Crystal  Space group  System  Functional  Remark  Result  expt.
CuAl2-type iron digermanide  -  under biaxial strain of +2.4% in the (110) plane  r2SCAN meta-GGA  -  strain component in the direction normal to (110) -0.783 %  -
Ti6PdSn  No. 200  -  r2SCAN meta-GGA  -  volume per atom 16.9 Å^3/atom  -
PbGe8Si3  No. 156  shear strain of +1.5% between the [1-100] and [11-20] directions  GFN1-xTB (tight binding)  without LO-TO splitting  highest Γ-point phonon frequency 374 cm⁻¹  -
L12 Ni3Fe  -  -  DFT-LDA  -  volume per atom 10.3 Å^3/atom  volume 11.14 Å³/atom (diffraction)
BaGe3Si  No. 107  -  DFT (PBEsol)  -  volume per atom 22.7 Å^3/atom  -
YZr2N3  No. 164  -  PET-OMat-S (machine-learned potential)  -  G_VRH 139.7 GPa; aggregate Young's modulus Y (VRH) 341.3 GPa; elastic stiffness constant C11 378.9 GPa; elastic stiffness constant C12 107.6 GPa; elastic stiffness constant C13 121.4 GPa; elastic stiffness constant C33 378.6 GPa  -
BeCdO2  No. 122  ε_[100] = +1%, uniaxial  SCAN+rVV10  -  volume per atom 10.3 Å^3/atom  -
Cu2CdSiSe3Te  No. 8  -  DFT (PBEsol)  without LO-TO splitting  highest Γ-point phonon frequency 389 cm⁻¹  -
Cu2AlGaTe4  I-4  -  PBEsol+U  -  volume per atom 26.9 Å^3/atom  -
Au3In  No. 59  -  DFT (PBEsol)  -  lowest q = 0 optical phonon frequency ν_opt (minus sign if imaginary) 44.70 cm⁻¹  -
ZrMn3CoCu  No. 160  -  SevenNet-l3i5 (machine-learned potential)  -  ΔH_f -0.03 eV atom⁻¹  -
In2Pd3Zn  No. 123  at the lattice parameters of Mg2Pd3Zn  DFT (PBEsol)  -  ab-plane electron-phonon resistivity at 300 K 8.898 micro-ohm cm; c-axis resistivity due to electron-phonon scattering at 300 K 7.973 micro-ohm cm; λ_ep 0.383; electron MFP at 300 K 14.29 nm  -